At the EAM (force field) level, rhombohedral WTa<sub>4</sub> (R-3m) (ε_[11-20] = -1.5%, uniaxial) shows a V/N of 17.4 Å^3/atom. At the MACE-MPA-0 (machine-learned potential) level, L12 Co<sub>3</sub>Ti (-1.2% (111) biaxial strain) shows a V/N of 11.5 Å^3/atom. Experimentally, unstrained Co3Ti (Pm-3m) has a volume of 11.38 Å³/atom (diffraction). According to DFT-PBEsol, cubic zinc telluride has a V/N of 27.9 Å^3/atom. Measurements on it find a volume of 28.22 Å³/atom (diffraction). At the DFT (r2SCAN) level, ZrPdNiGe (F-43m) shows a V/N of 15.3 Å^3/atom. At the DFT (r2SCAN) level, trigonal Zn<sub>3</sub>Ca<sub>2</sub> (P-3m1) shows a V/N of 25.9 Å^3/atom. According to DFT (LDA), VNbC2 (R-3m) has a V/N of 9.8 Å^3/atom. According to DFT (r2SCAN), rhombohedral SnIn<sub>2</sub>ZnO<sub>6</sub> (R3) has a V/N of 12.1 Å^3/atom. According to DFT (r2SCAN), cubic AlGaCo<sub>2</sub> (Fm-3m) has a V/N of 11.3 Å^3/atom. At the DFT (r2SCAN) level, orthorhombic AgYBaS<sub>2</sub>Se (Cmcm) shows a V/N of 25.7 Å^3/atom. According to r2SCAN+SOC, rhombohedral W<sub>5</sub>Ti<sub>2</sub> (R-3m) has a V/N of 15.8 Å^3/atom. At the SCAN+rVV10 level, H-phase AlTi<sub>2</sub>N shows a V/N of 13.0 Å^3/atom. At the hybrid DFT (HSE06) level, rhombohedral PtNiF<sub>6</sub> (R-3) shows a V/N of 12.5 Å^3/atom. Experiment gives it a volume of 12.00 Å³/atom (diffraction). According to HSE12s, orthorhombic Ir<sub>5</sub>Mo (Cmmm) (at 4 GPa) has a V/N of 13.9 Å^3/atom. According to DFT (LDA), trigonal In<sub>3</sub>CuNi<sub>2</sub> (P-3m1) has a V/N of 14.8 Å^3/atom. According to MACE-MPA-0 (machine-learned potential), tetragonal CuBa<sub>4</sub>NaC<sub>2</sub>O<sub>10</sub> (I-42m) (at 12 GPa) has a V/N of 13.4 Å^3/atom. At the PET-OMat-S (machine-learned potential) level, rhombohedral Al<sub>3</sub>ZnSc<sub>2</sub> (R-3m) shows a V/N of 17.8 Å^3/atom. According to DFT (r2SCAN), orthorhombic In (indium metal) (Cmcm) has a V/N of 26.6 Å^3/atom. As measured, In (I4/mmm) has a volume of 25.49 Å³/atom (diffraction). At the PBEsol0+SOC level, rhombohedral Ga<sub>5</sub>P<sub>2</sub>As<sub>2</sub>Sb (R3m) shows a V/N of 22.3 Å^3/atom. According to r2SCAN+D3(BJ), tetragonal ScY<sub>2</sub>ZnN (P4/mmm) has a V/N of 19.8 Å^3/atom. At the r2SCAN+rVV10 level, ZnMnF6 (R-3) shows a V/N of 11.2 Å^3/atom. According to rev-vdW-DF2, orthorhombic Ba<sub>2</sub>Br<sub>5</sub> (Ibam) (-1.5% (001) biaxial strain) has a V/N of 32.6 Å^3/atom. At the hybrid DFT (HSE06) level, cubic Rh<sub>2</sub>MgSi (Fm-3m) shows a V/N of 13.1 Å^3/atom. At the DFT (LDA) level, orthorhombic CsH<sub>2</sub>P (Amm2) shows a V/N of 19.7 Å^3/atom. At the HSEsol+SOC level, trigonal SnNiAuIn (P3m1) shows a V/N of 18.8 Å^3/atom. According to HSE06+D3(BJ), AsP3 (P-3m1) (remark: doubtful: it relaxed to a cell whose proportions differ from the given one's by over 8%) has a V/N of 18.9 Å^3/atom. According to DFT-PBEsol, trigonal Hg<sub>3</sub>Zn<sub>3</sub>Se<sub>5</sub>Te (P3m1) has a V/N of 26.4 Å^3/atom. At the DFT-PBEsol level, trigonal LaLi<sub>3</sub>Sb<sub>2</sub> (P-3m1) shows a V/N of 22.3 Å^3/atom. At the SevenNet-l3i5 (machine-learned potential) level, hexagonal PbCsCO<sub>3</sub>F (P-6m2) shows a V/N of 18.8 Å^3/atom. Experimentally, it has a volume of 18.35 Å³/atom (293 K, diffraction). At the BEEF-vdW level, tetragonal Ag<sub>2</sub>KSbSe<sub>4</sub> (I-42m) shows a V/N of 30.8 Å^3/atom. According to r2SCAN+rVV10, tetragonal BiSnO<sub>2</sub>I (I4mm) has a V/N of 21.9 Å^3/atom. According to Tersoff (force field), tetragonal GeSi<sub>3</sub> (P-4m2) has a V/N of 20.6 Å^3/atom. According to DFT (LDA), TaRu3In2 (P4/mmm) has a V/N of 15.6 Å^3/atom.